optB88-vdW run on GeSc2Te4 (space group R3m, no. 160) finished: average volume per atom = 30.7 Å³ per atom
HISS run on YTiPdCu (space group F-43m, no. 216) finished: average volume per atom = 19.2 Å³ per atom
LDA+U run on ordered ZnS0.5Se0.5 (space group P3m1, no. 156), P = 2 GPa finished: average volume per atom = 19.2 Å³ per atom
r2SCAN meta-GGA run on ordered Mg0.5Cd0.25Zn0.25O (space group P-4m2, no. 115), uniaxial [001] strain of -0.5% finished: average volume per atom = 12.8 Å³ per atom
rVV10 run on Nb4TeSe (space group Imma) finished: average volume per atom = 21.5 Å³ per atom
HSE06 hybrid DFT run on HgBe3S2Se2 (space group Pmm2, no. 25) finished: average volume per atom = 18.2 Å³ per atom
DFT (PBEsol) run on RbAgSc2S4 (space group P-6m2, no. 187) finished: average volume per atom = 21.0 Å³ per atom
SOGGA run on Ga5N2Sb3 (space group Imm2, no. 44) finished: average volume per atom = 18.3 Å³ per atom
mBEEF run on Sc2RuIn (space group P4/mmm, no. 123), P = 4.5 GPa finished: average volume per atom = 18.6 Å³ per atom; vs experimental value: Sc2RuIn (P4/mmm) at ambient pressure: volume 19.23 Å³/atom (293 K, diffraction)
DFT-LDA run on CoMoN2 (space group P63/mmc, no. 194) finished: average volume per atom = 9.1 Å³ per atom
DFT-LDA run on Sc2Se3 (space group Pnma, no. 62) finished: average volume per atom = 19.8 Å³ per atom
r2SCAN meta-GGA run on alpha-PbO2 (space group Pbcn, no. 60), uniaxial [100] strain of +1% finished: average volume per atom = 13.7 Å³ per atom; vs experimental value: unstrained PbO2 (Pbcn): volume 13.49 Å³/atom (diffraction)
DFT (PBEsol) run on WNi3Cu2 (space group P4/mmm, no. 123) finished: average volume per atom = 11.6 Å³ per atom
DFT (PBEsol) run on InGa2Ge (space group Pmmm, no. 47) finished: average volume per atom = 20.3 Å³ per atom
r2SCAN+rVV10 run on Sn3GeSi2 (space group Imm2, no. 44) finished: average volume per atom = 27.4 Å³ per atom
DFT (PBEsol) run on ordered Mo0.75W0.25O3 (space group Cm, no. 8) finished: average volume per atom = 14.0 Å³ per atom
r2SCAN meta-GGA run on ZnTe, ε_biax = +1.5% in the (111) plane finished: average volume per atom = 29.2 Å³ per atom; vs experimental value: unstrained ZnTe (F-43m): volume 28.08 Å³/atom (diffraction)
HSE06 hybrid DFT run on gamma''-NbNi3 (space group I4/mmm, no. 139) finished: average volume per atom = 11.9 Å³ per atom; vs experimental value: volume 12.14 Å³/atom (diffraction)
OFR2 run on ordered Ga0.25Al0.75P0.75As0.25 (space group Pmm2, no. 25) finished: average volume per atom = 20.9 Å³ per atom
DFT (PBEsol) run on ordered Ga0.75Al0.25As0.25Sb0.75 (space group Cm, no. 8) finished: average volume per atom = 27.1 Å³ per atom
TM run on GaAsSSe3 (space group P1, no. 1) finished: average volume per atom = 25.5 Å³ per atom
AM05 run on MnMoCo2 (space group P4/mmm) finished: average volume per atom = 11.3 Å³ per atom
r2SCAN meta-GGA run on ZrNbAl (space group I4/mmm, no. 139) finished: average volume per atom = 19.5 Å³ per atom
r2SCAN meta-GGA run on MgWO4 (space group P21/c, no. 14) finished: average volume per atom = 26.9 Å³ per atom; vs experimental value: MgWO4 (P2/c): volume 11.00 Å³/atom (diffraction)
MS-PBEl run on C49 ZrSi2, P = 3 GPa finished: average volume per atom = 16.3 Å³ per atom; vs experimental value: ZrSi2 (Cmcm) at ambient pressure: volume 16.79 Å³/atom (diffraction)
DFT (PBEsol) run on BaSrTe2 (space group R-3m), -1.5% uniaxial strain along [11-20] finished: average volume per atom = 38.6 Å³ per atom
r2SCAN+D3(BJ) run on Zr3GeO8 (space group Pmmm) finished: average volume per atom = 12.0 Å³ per atom; vs experimental value: Zr3GeO8 (I-42m): volume 10.91 Å³/atom (diffraction)
DFT (PBEsol) run on In3Al3Sb5As (space group P3m1) finished: average volume per atom = 30.7 Å³ per atom
DFT (PBEsol) run on ordered Mg0.5Cd0.5Te (space group P-4m2, no. 115), ε_biax = +3% in the (001) plane finished: average volume per atom = 34.3 Å³ per atom
r2SCAN meta-GGA run on Zr3Ta2Al (space group Cmmm, no. 65) finished: average volume per atom = 20.2 Å³ per atom
optB86b-vdW run on Cu4Ni2Sn3Sb3 (space group R32) finished: average volume per atom = 18.4 Å³ per atom
DFT (PBEsol) run on Ba2AgCuAs2 (space group P-6m2, no. 187) finished: average volume per atom = 25.6 Å³ per atom